Calculated properties

Na4Mn3CrSe8 (No. 166) was studied in HSE06, where its calculated band gap equals 0.00 eV. Within HSE06, KSbP2S6 (No. 4) is found to have a calculated band gap of 3.17 eV. In experiments on it, the band gap is 2.9 eV (powder, 295 K, UV-vis diffuse reflectance). Within r2SCAN, TaTcIrAl (No. 216) is found to have a calculated band gap of 0.00 eV. Within r2SCAN, TaCo3 (No. 139) is found to have a calculated band gap of 0.00 eV. Within HSE06, CuMgO2 (No. 65) is found to have a calculated band gap of 0.00 eV. K8O3I2 (No. 12) was studied in r2SCAN+rVV10, where its calculated band gap equals 1.29 eV. Within r2SCAN, HoNiIn (No. 189) (remark: 4f levels left out) is found to have a calculated band gap of 0.00 eV. C14H26CuO20S2 (No. 2) was studied in HSE06, where its calculated band gap equals 3.49 eV. Within HSE06, Rh3InSnS2 (No. 166) is found to have a calculated band gap of 0.43 eV. Within HSE06, KCm(NH2)4 (No. 15) is found to have a calculated band gap of 3.77 eV. Within HSE06, Rb2TlMnCl6 (No. 2) is found to have a calculated band gap of 0.00 eV. Ca(SH)2 (No. 164) was studied in HSE06, where its calculated band gap equals 4.54 eV.